compound	symmetry	method	remark	ΔEf [eV atom⁻¹]	measured
Ni3Zn2Al	P4/mmm	PET-OMat-S (machine-learned potential)	-	-0.39	-
Na6AsBi	No. 187	PBE+D3(BJ)	-	-0.43	-
FeNa3Rb2O4	No. 72	PBE+U	-	-1.55	-
YPtMg	P-62m	PET-OMat-S (machine-learned potential)	-	-0.96	-
Ni3Pt3Si2	No. 47	PBE	-	-0.43	-
PtPdTe2	No. 164	PBEsol	-	-0.31	-
InCu3O2	R-3m	SevenNet-l3i5 (machine-learned potential)	-	-0.48	-
Zn4CoO5	No. 156	PBE+U	-	-1.68	-
Ni2LaB2C	No. 139	PBEsol	-	-0.47	-
Ge3As4	No. 220	r²SCAN	-	0.17	-
W2MoO9	P-3m1	PBEsol	-	-2.11	-
ilmenite-type SnMnO3	-	PBEsol	doubtful: it includes the strain energy of another functional's geometry	-1.60	-
PbZrBa2O6	No. 225	MACE-MPA-0 (machine-learned potential)	-	-2.62	-
Ta2Ni2MgO8	No. 15	PBE+U	-	-2.69	-
B2 AlPt	-	r²SCAN	-	-1.00	AlPt (P213): formation enthalpy -199.9 kJ/mol, or -1.036 eV/atom (quoted from the de Boer and Pretorius compilations)
AlIn3Sc3N7	No. 8	PBEsol	-	-0.95	-
PbK2BrF6	No. 225	r²SCAN	-	-2.07	-
VB2	No. 194	PBEsol	-	-0.67	VB2 (P6/mmm): formation enthalpy -203.76 kJ/mol (298 K)
NbWSSe3	No. 156	rev-vdW-DF2	-	-0.80	-
CdMg3F8	No. 63	SevenNet-l3i5 (machine-learned potential)	-	-3.22	-
NiCoMn	No. 107	SevenNet-l3i5 (machine-learned potential)	not the ground state	-0.01	-
ZnNi2C	No. 225	PET-OMat-S (machine-learned potential)	-	0.85	-
Pt3NiGeSi3	Pm	revTPSS	doubtful: it includes the strain energy of another functional's geometry	-0.61	-
Co2PSb	P-6m2	LDA	-	-0.23	-
BiAl3O6	R3	revPBE	doubtful: it includes the strain energy of another functional's geometry	-2.24	-
Ag2Mg	No. 227	vdW-DF	-	-0.06	-
LiIr2Sn	Fm-3m	PET-MAD-S 1.6 (machine-learned potential)	-	-0.25	-
SiCO4	No. 3	PBEsol+D3(BJ)	doubtful: it includes the strain energy of another functional's geometry	-1.85	-
GaAuZnO4	No. 160	MACE-MPA-0 (machine-learned potential)	-	-1.11	-
ZnCdCaTe3	No. 156	SevenNet-0+D3(BJ) (machine-learned potential)	-	-0.66	-
AuPS4	No. 82	PET-OMAD-S (machine-learned potential)	doubtful: it relaxed to a cell whose proportions differ from the given one's by over 8%	-0.07	-
GaBSb2	No. 156	PET-OMAD-S (machine-learned potential)	-	0.28	-